DFT results

KBaRuO4 (C2/m) | DFT-r2SCAN | ρ_calc: 5.48 g/cc | energy of cohesion: 4.84 eV per atom
NiBe2B2 (Pnnm) | DFT-PBE | ρ_calc: 3.98 g/cc | E_hull (compound itself excluded from the hull): 351 meV atom⁻¹ | energy of cohesion: 4.81 eV per atom | density of states at the Fermi energy: 0.24 per eV per atom
RbPbCl3 (Pnma) | r2SCAN+rVV10 | volume per atom: 29 Å^3/atom
L11 CoPt (R-3m) | DFT-r2SCAN | volume per atom: 13 Å^3/atom; vs measured: CoPt (P4/mmm): volume 13.34 Å³/atom (diffraction)